DFT results

ordered TaGe0.75Sn0.25 (Pm) by r²SCAN+SOC => volume 19.0 Å³ per atom
Ni2Cd3 intermetallic (P-3m1), using the Pd2Cd3 cell parameters by PBEsol (remark: without LO-TO splitting) => highest zone-center phonon 168 cm⁻¹
LiRh intermetallic (P-6m2) by r2SCAN => density 6.974 g/cm³, mean distance to the nearest neighbour 2.644 Å, lattice constant a 2.644 Å, mean distance from the Li site to its 12 nearest neighbours 2.644 Å; vs measured: a = 2.649, c = 4.357 Å (WC type)
lutetium scandium indium sulfide LuScIn4S8 (C2/m), biaxially strained by -2% in the (010) plane by r2SCAN (remark: without LO-TO splitting) => highest zone-center phonon 304 cm⁻¹
Na4Au2PAs (Amm2) by HSE06 => volume 22.3 Å³ per atom
scandium gallium aluminum nitride Sc3GaAl2N6 (P-3m1) by PBEsol => static dielectric constant 35.2
lead germanide PbGe5 (P-4m2) by HSE06 (remark: without LO-TO splitting) => highest zone-center phonon 279 cm⁻¹
strontium gallium aluminum sulfide SrGaAlS4 (P4/nbm) by r2SCAN => mean electronic relative permittivity 4.465, long-wavelength refractive index (mean over directions) 2.113, birefringence (extraordinary less ordinary index) 0.142
PtSnSeS2 (C2/m), -1.5% biaxial strain in the (010) plane by optB88-vdW => energy relative to the unstrained cell 1.793 meV/atom, mean in-plane stress, positive in tension -0.770 GPa
FeNi5 intermetallic (P4/mmm) by optB88-vdW => density of states within about 0.2 eV of the Fermi level 1.310 states/eV per atom, spin polarisation near the Fermi level -71.46 %, largest spin moment on one atom 2.569 μB
hafnium titanium oxide Hf2Ti2O (P4/mmm), uniaxial strain ∥ [110]: +1% by HSE06 => volume 16.2 Å³ per atom
CaZnAl intermetallic (C2/m) by r2SCAN => density of states within about 0.2 eV of the Fermi level 0.429 states/eV per atom, Drude plasma energy (mean over directions) 4.330 eV, resistivity times mean free path, ρλ (mean over directions) 17.07 10⁻¹⁶ Ω m²
GaAl3AsP2Sb (Cm) by optPBE-vdW => formation energy -0.45 eV per atom
MgCu2SiTe4 (I-42m) by PBE0 => volume 27.9 Å³ per atom
Rh3Ga (Pm-3m) by LDA => elastic constant C44 117.9 GPa, Poisson's ratio (Hill average) 0.384
GaB4N4P (R3m) by PET-MAD-S 1.6 (machine-learned potential) => bulk modulus 252 GPa
copper gold fluoride CuAu3F8 (C2/m) by HSE06+D3(BJ) => hole mass (harmonic mean over directions) 1.543 m_e, highest zone-centre vibration of the computed cell 530.9 cm⁻¹, largest spin moment on one atom 0.797 μB, energy of mixing from AuF2 and CuF2 in the Cmce structure -59.50 meV/atom
AgPCO (P21/m) by rVV10 => volume 19.7 Å³ per atom
strontium nickel arsenide SrNi2As2 (I4/mmm), biaxially strained by +3% in the (100) plane by HSE12s => calculated band gap 0.00 eV; vs measured: unstrained SrNi2As2 (I4/mmm): band gap 0 eV (a metal, no gap)
barium palladium nickel silicide BaPdNiSi (R3m) by HSE06 => lowest optical phonon at the zone centre (negative if imaginary) 53.58 cm⁻¹
TiPtAg intermetallic (I4mm) by HSE06 => formation energy -0.59 eV per atom
BeCN2 (I-42d), under an applied pressure of 3 GPa by GW (G0W0@PBEsol) => calculated smallest direct gap 6.705 eV
Ga4PAsSb2 (Pmm2) by PET-OMat-S (machine-learned potential) => formation energy -0.21 eV per atom
cesium potassium cobalt selenide Cs2KCo3Se6 (C2/m), +2.4% biaxial (100) strain at constant perpendicular cell length by GLLB-SC => calculated smallest direct gap 1.237 eV
magnesium copper tin telluride MgCu2SnTe4 (I-4) by PBEsol => shear modulus (Hill average) 17.81 GPa, Young's modulus (Hill average) 47.63 GPa, elastic constant C11 63.87 GPa, elastic constant C12 41.51 GPa, elastic constant C13 40.92 GPa, elastic constant C33 63.28 GPa
scandium chromium nitride Sc2CrN3 (C2/m) by r2SCAN => hole mass (harmonic mean over directions) 0.664 m_e, shear modulus (Hill average) 174.5 GPa, Young's modulus (Hill average) 414.7 GPa, largest spin moment on one atom 2.557 μB, Poisson's ratio (Hill average) 0.188, longitudinal speed of sound in a polycrystal 9.707 km/s
HfZr2BC (C2/c) by PET-OMAD-S (machine-learned potential) => shear modulus (Hill average) 81.73 GPa, Young's modulus (Hill average) 201.9 GPa, highest zone-centre vibration of the computed cell 573.2 cm⁻¹, energy of mixing from HfZr2C2 and HfZr2B2 in the Immm structure 10.20 meV/atom, Poisson's ratio (Hill average) 0.235, longitudinal speed of sound in a polycrystal 5.429 km/s
LuScZnIn intermetallic (I4/mmm), biaxially strained by -1.5% in the (110) plane by PBEsol => lowest optical phonon at the zone centre (negative if imaginary) 68.40 cm⁻¹
indium(I) sulfide (Cmcm) by r²SCAN+SOC => density of states within about 0.2 eV of the Fermi level 0.194 states/eV per atom
magnesium beryllium zinc selenide MgBe2ZnSe4 (P-42m) by HSE06 => formation energy -0.98 eV per atom
Cd3SSe2 (Cm) by r2SCAN => volume 27.7 Å³ per atom
CsRb2NbSe3Te (Cm), uniaxial strain ∥ [010]: +1% by LDA => calculated smallest direct gap 1.758 eV